When hexagonal Gd7Pd3 (space group P63mc) is calculated with r2SCAN meta-GGA, the atomic volume is 27.7 A^3/atom. Experimentally, it has a volume of 27.07 Å³/atom (diffraction). We ran r²SCAN+rVV10 on monoclinic RbMoRe2As3 (space group P21/m) and found that its atomic volume is 23.9 A^3/atom. When cubic Fe3PdN (space group Pm-3m) (transition: Curie) is calculated with PBE force theorem, Monte Carlo, the magnetic ordering temperature TC (force theorem) is 897 K. When trigonal SrMg5P4 (space group P-3m1) is calculated with LAK, the atomic volume is 21.3 A^3/atom.